K2NiF4-type strontium orthostannate [I4/mmm], under 3 GPa
functional: mBJ
theoretical direct band gap: 4.891 eV
expt.: Sr2SnO4 (Cmce) at ambient pressure: optical gap 4.6 eV (roughly, at an unstated temperature, by optical absorption)

CdZnSe$_{2}$ [Pmc2$_{1}$]
functional: PBEsol
reciprocal of the direction-averaged inverse hole effective mass: 0.206 m_e

FeBaSeO6 [C2], ↑↑↓↓
functional: optPBE-vdW
total magnetic moment per atom: 0.00 μB/atom

CaZrNi$_{2}$Sb$_{2}$ [R3m]
functional: LDA
heat of formation: -0.72 eV/atom

WTi$_{2}$IrO$_{8}$ [Cmm2], under uniaxial strain of +1.5% in the [001] direction, other dimensions fixed
functional: PBEsol
density of states N(E) averaged over approximately E$_{F}$ ± 0.4 eV: 0.226 states/eV per atom
E(ε) − E(0): 2.510 meV/atom
stress along the uniaxial loading direction (positive for tension): 5.366 GPa

Mo2P3 [C2/m]
functional: HSE06
heat of formation: -0.56 eV/atom

WAs [P4/nmm]
functional: PBEsol
heat of formation: 0.05 eV/atom

Zn3SSeTe [Imm2], +3% uniaxial strain along [010], other dimensions held
functional: PBEsol
theoretical E$_{g}$: 0.87 eV